{"formula": "GaNi8Si", "sg": "No. 83", "xc": "r²SCAN+rVV10", "net spin moment [Bohr magnetons per atom]": 0.3}
{"formula": "BaPbBr4", "sg": "I41/amd", "xc": "HSE", "calculated minimum vertical gap between the valence and conduction bands [eV]": 4.37}
{"formula": "Br5Ra2Rb", "sg": "No. 140", "xc": "HSE", "calculated minimum vertical gap between the valence and conduction bands [eV]": 5.20}
{"formula": "Li-aegirine (FeLiO6Si2)", "sg": "No. 15", "xc": "r²SCAN+U", "V/N [Å³ per atom]": 10, "experiment": "volume = 10.39 Å³/atom (diffraction)"}
{"formula": "BiCs2F6Rb", "sg": "No. 146", "xc": "GGA-PBEsol", "V/N [Å³ per atom]": 24, "experiment": "BiCs2F6Rb (Fm-3m): volume = 22.96 Å³/atom (diffraction)"}
{"formula": "OsB3", "sg": "P-6m2", "xc": "r²SCAN", "V/N [Å³ per atom]": 8}
{"formula": "Bi2Se2Te", "sg": "No. 160", "xc": "a Pourbaix diagram (r²SCAN+rVV10, with tabulated energies of ions and oxides)", "maximum percentage of non-O, non-H atoms lost to dissolution or gas evolution at pH 1 from −0.7 to 0.7 V [%]": 100, "Pilling–Bedworth ratio for the O-containing solids formed at the material's least stable point from −0.7 to 0.7 V at pH 1": 0.0, "max. ΔG_pbx (pH 1, −0.7 to 0.7 V) [eV per atom]": 0.58}
{"formula": "HfLuN2", "sg": "No. 166", "xc": "r²SCAN", "V/N [Å³ per atom]": 12}
{"formula": "IrMn3Si", "sg": "No. 198", "xc": "r²SCAN", "largest local moment [μ_B]": 3.78, "magnetization [T]": 0.57, "absolute spin polarisation at the Fermi level [%]": 27, "energy gain of the FM state over the most stable alternative spin configuration [meV per magnetic atom]": -82.5, "experiment": "ordered moment = 2.97 μB (for Mn, 10 K, neutron powder diffraction)"}
{"formula": "TaReO6", "sg": "C2/m", "xc": "r²SCAN+rVV10", "calculated density [g cm⁻³]": 6.76, "energy relative to competing phases [meV/atom]": 64, "cohesive energy (E_coh) [eV per atom]": 6.41}
{"formula": "Ag2AuBiIn5", "sg": "No. 46", "xc": "r²SCAN", "calculated E_gap [eV]": 0.0}
{"formula": "Eu2O12S3", "sg": "No. 5", "xc": "r²SCAN", "calculated E_gap [eV]": 0.4}
{"formula": "Au2C4HgN4", "sg": "No. 21", "xc": "r²SCAN+rVV10", "calculated density [g cm⁻³]": 6.11, "energy relative to competing phases [meV/atom]": 536, "cohesive energy (E_coh) [eV per atom]": 4.79}
{"formula": "Rb3SbO2Cl4", "sg": "P4/mbm", "xc": "DD-r²SCANH with spin-orbit coupling", "calculated E_gap [eV]": 4.6}
{"formula": "FeMoO6Ra2", "sg": "No. 166", "xc": "r²SCAN", "remark": "the magnetic order is undecided", "net spin moment [Bohr magnetons per atom]": 0.4}
{"formula": "BBeCo", "sg": "No. 107", "xc": "r²SCAN", "V/N [Å³ per atom]": 7}